Calculations on MoH (P4_2/mmc) with rev-vdW-DF2 yield a volume of 9.5 Å³ per atom.
Calculations on Sr2ZrNbO6 (I4/m) (+1.2% (100) biaxial strain) with CHGNet 0.3.0 (machine-learned potential) yield a volume of 14.1 Å³ per atom.
With PBEsol, we obtain for HfO2 (P42/nmc) (-1% biaxial strain in the (001) plane) a volume of 10.6 Å³ per atom. Experimentally, unstrained HfO2 (P21/c) has a volume of 11.53 Å³/atom (diffraction).
With r2SCAN+rVV10, we obtain for L12 NbRu3 a volume of 14.6 Å³ per atom.